Calculated properties

Calculations on IrRu (P4/mmm) with DFT-r2SCAN yield an average DOS within approximately ±0.2 eV of the Fermi level of 0.842 states/eV per atom and a Fermi velocity averaged over the Fermi surface of 7.244 10⁵ m/s.
With LAK, we obtain for SrZn2N2 (P2/m) (+1.6% uniaxial strain along [100], other dimensions held) an average DOS within approximately ±0.2 eV of the Fermi level of 0.154 states/eV per atom.
With DFT-PBE, we obtain for SnNbCa2O6 (Pmm2) an average DOS within approximately ±0.2 eV of the Fermi level of 0.240 states/eV per atom.
Calculations on HfWCSn (R3m) with DFT-PBE yield an average DOS within approximately ±0.2 eV of the Fermi level of 0.504 states/eV per atom and a Fermi velocity averaged over the Fermi surface of 4.831 10⁵ m/s.
Calculations on Ti5Se4 (I4/m) with DFT-r2SCAN yield an average DOS within approximately ±0.2 eV of the Fermi level of 0.703 states/eV per atom.
Calculations on GaBe3 (P-6m2) with DFT-r2SCAN yield an average DOS within approximately ±0.2 eV of the Fermi level of 0.190 states/eV per atom.
With PBE+D3, we obtain for InBP2 (P3m1) an average DOS within approximately ±0.2 eV of the Fermi level of 0.100 states/eV per atom.
Calculations on Zr2CN (R-3m) (biaxially strained by -1% in the (0001) plane) with LAK yield an average DOS within approximately ±0.2 eV of the Fermi level of 0.233 states/eV per atom and a Fermi velocity averaged over the Fermi surface of 8.757 10⁵ m/s.
With DFT-PBEsol, we obtain for Pd6GeSi2 (P-6) (-3% biaxial strain in the (0001) plane) (remark: doubtful: the k-mesh, or the interpolation on it, may be too coarse) an average DOS within approximately ±0.2 eV of the Fermi level of 0.228 states/eV per atom.
Calculations on TaWSSe3 (P3m1) with SCAN yield an average DOS within approximately ±0.2 eV of the Fermi level of 0.426 states/eV per atom.
Calculations on Sn2CdZnO4 (P4/mmm) with DFT-r2SCAN yield an average DOS within approximately ±0.2 eV of the Fermi level of 0.168 states/eV per atom, a polycrystalline shear modulus in the Voigt-Reuss-Hill approximation of 35.01 GPa, a Young's modulus (Voigt–Reuss–Hill average) of 96.07 GPa, an elastic stiffness c11 of 175.6 GPa, an elastic stiffness c12 of 99.07 GPa and an elastic stiffness c13 of 97.91 GPa.
With GFN1-xTB (tight binding), we obtain for SiC (P-6m2) an average DOS within approximately ±0.2 eV of the Fermi level of 0.405 states/eV per atom, a Fermi velocity averaged over the Fermi surface of 5.678 10⁵ m/s and a total energy with respect to the Cm structure of 1143 meV/atom.
With DFT-PBEsol, we obtain for B1 zinc telluride an average DOS within approximately ±0.2 eV of the Fermi level of 0.488 states/eV per atom, a Fermi velocity averaged over the Fermi surface of 6.764 10⁵ m/s, a polycrystalline shear modulus in the Voigt-Reuss-Hill approximation of 25.99 GPa, a Young's modulus (Voigt–Reuss–Hill average) of 68.77 GPa, an elastic stiffness c11 of 118.5 GPa and an elastic stiffness c12 of 37.93 GPa. As measured, ZnTe (F-43m) has a shear modulus of 23.4 GPa and a Young's modulus of 60 GPa (polycrystal, 298 K).
Calculations on Hg3Sb2 (Pn-3m) with DFT-PBE (remark: doubtful) yield an average DOS within approximately ±0.2 eV of the Fermi level of 0.459 states/eV per atom.
Calculations on MgGeSb2 (R3m) with DFT-PBEsol yield an average DOS within approximately ±0.2 eV of the Fermi level of 0.368 states/eV per atom and a Fermi velocity averaged over the Fermi surface of 3.856 10⁵ m/s.
With optB88-vdW, we obtain for rock-salt HfN (Fm-3m) an average DOS within approximately ±0.2 eV of the Fermi level of 0.312 states/eV per atom, a Fermi velocity averaged over the Fermi surface of 10.67 10⁵ m/s, a polycrystalline shear modulus in the Voigt-Reuss-Hill approximation of 159.6 GPa, a Young's modulus (Voigt–Reuss–Hill average) of 401.5 GPa, an elastic stiffness c11 of 605.5 GPa and an elastic stiffness c12 of 111.6 GPa. Experiment gives it a shear modulus of 174 GPa (rock salt), a Young's modulus of 530 GPa (fcc), a C11 of 679 GPa (295 K, neutron scattering) and a C12 of 119 GPa (rock salt).
Calculations on Bi2SnS6 (R3) with DFT (LDA) yield an average DOS within approximately ±0.2 eV of the Fermi level of 0.466 states/eV per atom.
Calculations on InGa2SbBi2 (P3m1) (-0.75% biaxial strain in the (0001) plane) with r2SCAN+D3(BJ) yield an average DOS within approximately ±0.2 eV of the Fermi level of 0.036 states/eV per atom, a strain energy of 1.143 meV/atom and an average in-plane stress (tensile positive) of -0.701 GPa.
Calculations on inverse Heusler CoMn2Ge (under uniaxial strain of +1% in the [001] direction) with DFT-PBEsol (remark: doubtful) yield an average DOS within approximately ±0.2 eV of the Fermi level of 0.833 states/eV per atom, a Fermi velocity averaged over the Fermi surface of 1.232 10⁵ m/s, a spin polarization near the Fermi level of 96.77 %, a maximum site-projected spin moment of 2.652 μ_B, a strain energy of 0.363 meV/atom and a σ_uniaxial (tensile > 0) of 1.160 GPa.
Calculations on Ni2Co4FeMn (P3m1) (biaxially strained by -2% in the (0001) plane) with DFT (LDA) yield an average DOS within approximately ±0.2 eV of the Fermi level of 1.352 states/eV per atom, a spin polarization near the Fermi level of -11.59 % and a maximum site-projected spin moment of 1.848 μ_B.
With SCAN, we obtain for NbVW2 (P2/m) (-1.2% uniaxial strain along [010]) an average DOS within approximately ±0.2 eV of the Fermi level of 0.759 states/eV per atom and a Fermi velocity averaged over the Fermi surface of 5.103 10⁵ m/s.
Calculations on PtSTe (P-6m2) (using the TaSTe cell parameters) with DFT-PBE yield an average DOS within approximately ±0.2 eV of the Fermi level of 0.626 states/eV per atom.
With PBEsol+D3, we obtain for Na4CaCS (P-6m2) (remark: doubtful) an average DOS within approximately ±0.2 eV of the Fermi level of 0.123 states/eV per atom.
Calculations on tungsten carbide (Fm-3m) with DFT-PBEsol yield an average DOS within approximately ±0.2 eV of the Fermi level of 0.536 states/eV per atom.